DFT results

When Zn4GeSi3N8 (space group No. 81) (biaxially strained by +1.6% in the (110) plane, cell otherwise fixed) is calculated with LDA, the energy relative to the unstrained cell is 8.108 meV/atom and the mean in-plane stress, positive in tension is 7.891 GPa.
When ordered Ga1.5In0.5O3 (space group No. 8) (external pressure of 7.5 GPa) is calculated with SevenNet-l3i5 (machine-learned potential), the volume is 11 Å³ per atom.
When ordered Li3P0.5As0.5 (space group No. 187) (ε_biax = +3% in the (10-10) plane) is calculated with GW (G0W0 from PBE), the calculated smallest direct gap is 2.417 eV.
We ran LDA on CdI2-type hafnium diselenide (-1.6% [11-20] uniaxial strain) and found that its energy relative to the unstrained cell is 2.319 meV/atom and its uniaxial stress, positive in tension is -1.845 GPa.
When V2STe3 (space group P-3m1) (on the lattice of Mo2STe3) is calculated with PBEsol, the density of states within about 0.4 eV of the Fermi level is 0.638 states/eV per atom, the spin polarisation near the Fermi level is -16.47 % and the largest spin moment on one atom is 0.997 μB.
In the lab, VB (Cmcm) shows a volume of 9.43 Å³/atom (diffraction). When VB (space group Fm-3m) is calculated with PBE, the volume is 10 Å³ per atom.
When ordered Ge0.5Si0.5O2 (space group No. 82) (-3% [100] uniaxial strain) is calculated with MACE-MPA-0 (machine-learned potential), the energy relative to the unstrained cell is 2.475 meV/atom and the uniaxial stress, positive in tension is -1.577 GPa.
We ran PBE on ZrMo5N6 (space group No. 12) and found that its mean distance from the Mo site to its 6 nearest neighbours is 2.186 Å.
We ran PBEsol on zinc-blende HfC (space group F-43m) (-1.2% uniaxial strain along [111]) (remark: without LO-TO splitting) and found that its highest zone-center phonon frequency is 568 cm⁻¹.
We ran r2SCAN on wurtzite InAs (space group P63mc) (-3% biaxial strain in the (0001) plane) and found that its lowest optical phonon at the zone centre (negative if imaginary) is 42.70 cm⁻¹.
We ran LDA on Ni2ScIn (space group No. 225) and found that its volume is 14 Å³ per atom.
We ran PBEsol on 2H-copper indium oxide and found that its density is 6.380 g/cm³, its mean distance to the nearest neighbour is 1.915 Å, its lattice constant a is 3.311 Å, its lattice constant c is 11.54 Å and its mean distance from the In site to its 6 nearest neighbours is 2.186 Å.